Calculated properties

Formula & Space group & Case & experiment & Theory & Result \\
\hline
Heusler Mn$_{2}$VGa & - & - & ordered moment = 1.28 μB (for Mn, with roughly 8% anti-site disorder, at 6 K, by neutron diffraction), ordered moment = 0.71 μB (for V, 295 K, neutron diffraction at room temperature) & r2SCAN0 & spin contribution to the Mn magnetic moment 4.09 Bohr magnetons; spin contribution to the V magnetic moment 2.58 Bohr magnetons \\
monoclinic Pb$_{7}$O$_{4}$(BO$_{3}$)Br$_{3}$ & C2/c & - & volume = 21.17 Å³/atom (293 K, diffraction) & vdW-DF3-opt2 & average volume per atom 21.4 Å³ per atom \\
cubic Pd$_{2}$ZrGa & Fm$\bar{3}$m & - & a = 6.375 Å (polycrystal, powder XRD) & RPBE & lattice parameter a 6.508 angstrom \\
rock-salt LiF & - & - & shear modulus = 51.5 GPa (isotropic-solid value), Young's modulus = 118.64 GPa (NaCl structure, polycrystal, 298 K, Voigt-Reuss-Hill average of single-crystal constants, from single-crystal elastic constants), Poisson's ratio = 0.226 (rock salt, 297 K, adiabatic, Hill average from single-crystal constants, resonance), C11 = 111.2 GPa (300 K), C12 = 42 GPa (rock-salt, single crystal, 293 K) & PBE0 & shear modulus (isotropic average) 52.6 GPa; polycrystalline Young's modulus E 128 GPa; ν$_{iso}$ 0.213; elastic constant C$_{11}$ 124 GPa; elastic constant C$_{12}$ 49.2 GPa; elastic constant C$_{13}$ 49.2 GPa \\
bixbyite-type Tm$_{2}$S$_{3}$ & - & - & - & MS2 & E$_{f}$ -2.21 eV/atom \\
millerite (NiS) & - & on the r2SCAN structure & cohesive energy = 4.12 eV per atom (millerite) & RPA & cohesive energy 3.87 eV/atom \\
eulytine-type Bi$_{4}$Ge$_{3}$O$_{12}$ & - & - & a = 10.52 Å & HSE06+D3 & lattice parameter a 10.443 angstrom \\
kagome-staircase Ni$_{3}$V$_{2}$O$_{8}$ & - & - & - & revPBE & net magnetic moment μ 0.15 μB/atom \\
orthorhombic CaSnO$_{3}$ & - & - & shear modulus = 88 GPa (powder, ultrasonic interferometry) & HSE & shear modulus (isotropic average) 90.3 GPa; polycrystalline Young's modulus E 230 GPa; ν$_{iso}$ 0.271; elastic constant C$_{11}$ 306 GPa; elastic constant C$_{12}$ 103 GPa; elastic constant C$_{13}$ 119 GPa \\
brannerite-type MgV2O6 & C2/m & - & formation enthalpy = -526.19 kcal/mol (298 K) & revPBE+D3 & E$_{f}$ -2.32 eV/atom \\
LiAlO2 & P41212 & - & volume = 10.43 Å³/atom (345 K, diffraction) & LDA & average volume per atom 10.0 Å³ per atom \\
α-Ti & P6$_{3}$/mmc & - & bulk modulus = 110 GPa (commercial purity) & revPBE & incompressibility 107 GPa \\
Bi2O2Se & I4/mmm & on the r2SCAN structure & - & DD-RSH-CAM with spin-orbit coupling & calculated minimum direct energy gap 1.67 eV \\
A15 Cr$_{3}$Si & - & - & - & B3LYP & spin contribution to the Cr magnetic moment 3.20 Bohr magnetons \\
KNbO3 & Pm-3m & - & KNbO3 (P4mm): volume = 12.98 Å³/atom (diffraction) & GGA-PBE & average volume per atom 13.1 Å³ per atom \\
tetragonal NbIr & P4/mmm & - & - & optB86b-vdW & E$_{f}$ -0.54 eV/atom \\
alpha-CdSO4 & Pmn21 & - & formation enthalpy = -933 kJ/mol, or -1.61 eV/atom (orthorhombic, 298 K) & revPBE+D3 & E$_{f}$ -1.32 eV/atom \\
hexagonal PrNi$_{5}$ & P6/mmm & - & volume = 14.12 Å³/atom (diffraction) & LDA & average volume per atom 13.1 Å³ per atom \\
Y-211 (BaY$_{2}$CuO$_{5}$) & - & - & ordered moment = 0.55 μB (orthorhombic Pnma, for Cu, neutron diffraction) & B3LYP & spin contribution to the Cu magnetic moment 0.67 Bohr magnetons \\
Na2CdGe2S6 & Cc & on the r2SCAN structure & - & HSE06 with spin-orbit coupling & calculated minimum direct energy gap 3.42 eV \\
orthorhombic SrHfO$_{3}$ & Pnma & - & - & MS2 & average volume per atom 13.6 Å³ per atom \\
cubic CsPbCl$_{3}$ & - & - & volume = 35.22 Å³/atom (diffraction) & PBE+D3 & average volume per atom 36.4 Å³ per atom \\
ZnTe & F-43m & on the r2SCAN+rVV10 structure & band gap = 2.26 eV (cubic, 300 K) & G0W0@PBE & calculated minimum direct energy gap 2.34 eV \\
tetragonal K$_{2}$ZnSn$_{2}$Se$_{6}$ & P4/ncc & - & K2ZnSn2Se6 (tetragonal): band gap = 1.71 eV & HSE06+D3 & calculated energy gap 2.53 eV \\